Computed values

Crystal; Symmetry; Theory; Average volume per atom [Å3/atom]; observed
Mn4Fe3Al; Immm; r²SCAN; 13; -
Bi2GaLa; P6/mmm; r²SCAN+rVV10; 29; volume 29.10 Å³/atom (295 K, diffraction)
CaLa5Te8; I-4; r²SCAN; 33; -
TcFeAl; I4mm; r²SCAN; 13; -
IrRh2; Cmcm; r²SCAN; 14; -
As3Ni4Sn; P-6m2; r²SCAN; 15; -
NPbSc3; Pm-3m; r²SCAN; 18; -
Fe3Pd4; I4/mmm; r²SCAN; 14; -
N5Ti6; C2/m; r²SCAN; 10; -
Co3Fe5; Im-3m; r²SCAN; 11; -
VZn2; I4/mmm; r²SCAN; 14; -
rooseveltite (AsBiO4); -; r²SCAN; 13; volume 13.35 Å³/atom (diffraction)
monazite-type CaO4S; P2_1/c; r²SCAN+rVV10; 12; CaO4S (Cmcm): volume 12.73 Å³/atom (diffraction)
AgCaSi2; Cmcm; r²SCAN; 20; -
CaLa5S8; I-4; r²SCAN; 24; -
Ge3La2Ni4Zn; P4mm; r²SCAN; 17; -